Q: What does LDA give for GeSiN2 (R3m, rhombohedral)?
A: The volume is 13 Å³ per atom.

Q: What does PBEsol give for In2Ag3Au (P-6m2, hexagonal) (at 2 GPa)?
A: The lattice constant a is 4.702 Å, the lattice constant c is 5.696 Å, the density is 11.43 g/cm³, the mean distance to the nearest neighbour is 2.749 Å, the shortest distance from In to its first shell of neighbours is 2.714 Å and the longest distance from In to its first shell of neighbours is 3.072 Å.

Task: estimate the PBEsol result for CoCs2SiO4 (Cmc21, orthorhombic) (no spin) (remark: doubtful).
Answer: lattice constant a 5.614 Å, lattice constant b 12.48 Å and lattice constant c 8.071 Å
Measurements on CoCs2SiO4 (Cmc21) find a = 5.825, b = 12.433, c = 8.157 Å (diffraction, on the paper's own axes).

Q: What does PET-OMAD-S (machine-learned potential) give for Ni2NbZr (Pm, monoclinic) (-3.6% uniaxial strain along [010])?
A: The energy relative to the unstrained cell is 5.800 meV/atom and the uniaxial stress, positive in tension is -3.469 GPa.

Task: estimate the PBE result for AlMo2C MAX phase.
Answer: volume 13 Å³ per atom

Task: estimate the PBE result for ZrSiO4 (C2221) (on the lattice of GeSiO4).
Answer: mean distance to the nearest neighbour 1.733 Å and mean distance from the Zr site to its 4 nearest neighbours 1.974 Å

Q: What does r²SCAN give for westerveldite (iron monoarsenide) (remark: doubtful: it includes the strain energy of another functional's geometry)?
A: The formation energy is -0.1 eV per atom.
In experiments on it, the formation enthalpy is -43.51 kJ/mol, or -0.2255 eV/atom (westerveldite, 298.15 K).

Task: estimate the PBE result for zinc-blende GaAs (F-43m).
Answer: lattice constant a 5.748 Å, density 5.060 g/cm³ and mean distance to the nearest neighbour 2.489 Å
As measured, GaAs (F-43m) has a = 5.653 Å (zincblende, table headed low temperature) and a density of 5.316 g/cm³ (zincblende, 300 K).

Q: What does PBE give for Al2Ga2PAs3 (Cm, monoclinic) (-2% uniaxial strain along [100])?
A: The theoretical band gap is 0.9 eV.

Task: estimate the PBEsol result for Ga2AlInAsBi3 (Cm, monoclinic) (remark: doubtful).
Answer: density of states within about 0.2 eV of the Fermi level 0.075 states/eV per atom

Task: estimate the HSE06@PBE result for AlGaHfMoO8 (Cm) (-2.4% biaxial strain in the (010) plane).
Answer: theoretical smallest direct gap 3.830 eV

Q: What does PBE give for AlGa2ScO6 (R3, rhombohedral) (+3% biaxial strain in the (0001) plane)?
A: The lattice constant a is 5.224 Å, the lattice constant c is 13.43 Å, the density is 4.824 g/cm³, the mean distance to the nearest neighbour is 1.972 Å, the shortest distance from Ga to its first shell of neighbours is 1.991 Å and the longest distance from Ga to its first shell of neighbours is 2.159 Å.

Q: What does MS2 give for TiNb3Ru8Al4 (R-3m)?
A: The density of states within about 0.4 eV of the Fermi level is 0.264 states/eV per atom.

Task: estimate the PBEsol+D3(BJ) result for Rb2Ca2AsSb (P4mm) (+1.5% biaxial strain in the (001) plane, other dimensions held).
Answer: energy relative to the unstrained cell 2.365 meV/atom and mean in-plane stress, positive in tension 0.754 GPa

Q: What does MEAM (force field) give for wurtzite aluminium nitride (P63mc, hexagonal) (+2% uniaxial strain along [11-20])?
A: The volume is 10 Å³ per atom.
Measurements on unstrained AlN (P63mc) find a volume of 10.43 Å³/atom (diffraction).

Task: estimate the MACE-MPA-0 (machine-learned potential) result for Zr5C2N3 (R-3m, rhombohedral).
Answer: volume 13 Å³ per atom

Q: What does GFN1-xTB (tight binding) give for wurtzite InN (P63mc) (+3% biaxial strain in the (10-10) plane) (remark: without LO-TO splitting)?
A: The highest zone-center phonon is 419 cm⁻¹.
As measured, InN (F-43m) has a highest zone-centre phonon of 457 cm⁻¹ (film, Raman scattering).

Q: What does PBE give for PdCo3 (Imm2, orthorhombic) (spins alternating (100) planes)?
A: The density of states within about 0.4 eV of the Fermi level is 1.874 states/eV per atom and the largest spin moment on one atom is 1.676 μB.

Q: What does PBEsol give for Pb3Si5 (C222) (on the lattice of Pb3Ge5)?
A: The density of states within about 0.2 eV of the Fermi level is 0.475 states/eV per atom.

Task: estimate the PBE result for a freestanding sheet of ReWO6 (on the lattice of WMoO6) (remark: doubtful).
Answer: density of states within about 0.2 eV of the Fermi level 0.220 states/eV per atom

Q: What does PBE give for a freestanding sheet of SnZrN2Cl2?
A: The ionization energy is 7.0 eV.

Q: What does PBE give for Sn3Si5 (C2/c, monoclinic)?
A: The mean distance from the Sn site to its 4 nearest neighbours is 2.658 Å.

Q: What does MACE-MPA-0 (machine-learned potential) give for La2Br3I3 (P-6, hexagonal)?
A: The volume is 37 Å³ per atom.

Task: estimate the PET-OMAD-S (machine-learned potential) result for Mg2Pt3O8 (P63mc).
Answer: lowest optical phonon at the zone centre (negative if imaginary) 62.54 cm⁻¹